{"compound": "Mg3VO4", "space_group": "P2/c, #13", "system": "-2.4% biaxial strain in the (100) plane", "method": "PET-OMat-S (machine-learned potential)", "volume [Å³ per atom]": 10}
{"compound": "Y2CoPtC", "space_group": "P4/mmm", "method": "HSE06", "volume [Å³ per atom]": 17}
{"compound": "Mn2Co2HfZrSi4", "space_group": "C222, #21", "method": "r2SCAN", "volume [Å³ per atom]": 14}
{"compound": "Nb4Ni4SiGe3", "space_group": "I4mm, #107", "system": "+1.5% uniaxial strain along [110]", "method": "r²SCAN+SOC", "volume [Å³ per atom]": 14}
{"compound": "MgHgS2", "space_group": "R-3m, #166", "system": "-0.5% biaxial strain in the (0001) plane", "method": "SCAN+rVV10", "volume [Å³ per atom]": 23}
{"compound": "Ca2RhAl3", "space_group": "R-3m, #166", "method": "LDA", "volume [Å³ per atom]": 19}
{"compound": "Zn5S2Se2Te", "space_group": "R3m", "system": "-1.5% biaxial strain in the (10-10) plane", "method": "r²SCAN+D3(BJ)", "volume [Å³ per atom]": 22}
{"compound": "Be5NbO6", "space_group": "C2/m, #12", "method": "PBEsol", "volume [Å³ per atom]": 8}
{"compound": "Sb2Se2ICl", "space_group": "C2/m, #12", "method": "r²SCAN+rVV10", "volume [Å³ per atom]": 31}
{"compound": "Ni5SiAs", "space_group": "P4/mmm, #123", "method": "LAK", "volume [Å³ per atom]": 12}
{"compound": "Fe4Si3Ge", "space_group": "Im-3m, #229", "method": "PET-OMat-S (machine-learned potential)", "volume [Å³ per atom]": 11}
{"compound": "Mg2Cd3S4Se", "space_group": "Imm2, #44", "system": "+1.5% biaxial strain in the (001) plane", "method": "BLYP", "volume [Å³ per atom]": 27}
{"compound": "Ag5Al", "space_group": "P4/mmm, #123", "system": "at 1.5 GPa", "method": "HSE06", "volume [Å³ per atom]": 17}
{"compound": "Sr2Se3", "space_group": "I4_1md, #109", "method": "PET-OMat-S (machine-learned potential)", "volume [Å³ per atom]": 29}
{"compound": "TiWPtAl3", "space_group": "Amm2", "system": "-2% uniaxial strain along [010]", "method": "HISS", "volume [Å³ per atom]": 15}
{"compound": "MgTl2SiSe4", "space_group": "I-42m, #121", "method": "PET-OMAD-S (machine-learned potential)", "volume [Å³ per atom]": 26}
{"compound": "NaBaSb", "space_group": "F-43m, #216", "method": "MS2", "volume [Å³ per atom]": 41}
{"compound": "ZrTiSnS6", "space_group": "P3m1, #156", "method": "r²SCAN+D3(BJ)", "volume [Å³ per atom]": 22}
{"compound": "hexagonal close-packed Sr", "method": "LDA", "volume [Å³ per atom]": 49, "measured": "Sr (Fm-3m): volume 56.32 Å³/atom (diffraction)"}
{"compound": "AlO", "space_group": "I4/mmm, #139", "method": "SCAN", "volume [Å³ per atom]": 13}
{"compound": "Lu2C3N6", "space_group": "C2/m, #12", "method": "PBEsol", "volume [Å³ per atom]": 12, "measured": "Lu2C3N6 (R32): volume 15.16 Å³/atom (293 K, diffraction)"}
{"compound": "AsP3O4F4", "space_group": "P1, #1", "method": "r²SCAN+D4", "volume [Å³ per atom]": 16}
{"compound": "Ga5P2As2Sb", "space_group": "R3m, #160", "method": "PBEsol", "volume [Å³ per atom]": 23}
{"compound": "TiPt2S3Se3", "space_group": "P3m1", "method": "vdW-DF3-opt2", "volume [Å³ per atom]": 20}